Computed values

PBEsol gives ThRu2Ge2 (space group I4/mmm, #139) (+1.6% uniaxial strain along [110]) (remark: without LO-TO splitting) a highest Γ-point phonon frequency of 288 cm^-1.
LDA predicts that InGaSeTe (space group R3m, #160) (remark: without LO-TO splitting) has a highest Γ-point phonon frequency of 258 cm^-1.
PBEsol predicts that cubic SrTiO3 (space group Pm-3m) (+2.4% uniaxial strain along [110]) (remark: without LO-TO splitting) has a highest Γ-point phonon frequency of 534 cm^-1. Measurements on unstrained SrTiO3 (cubic perovskite, Pm-3m) find a highest zone-centre phonon of 546 cm⁻¹ (earlier experimental reports).
PBEsol gives MgTe3 (space group P-421m, #113) (-3% biaxial strain in the (001) plane) (remark: without LO-TO splitting) a highest Γ-point phonon frequency of 264 cm^-1.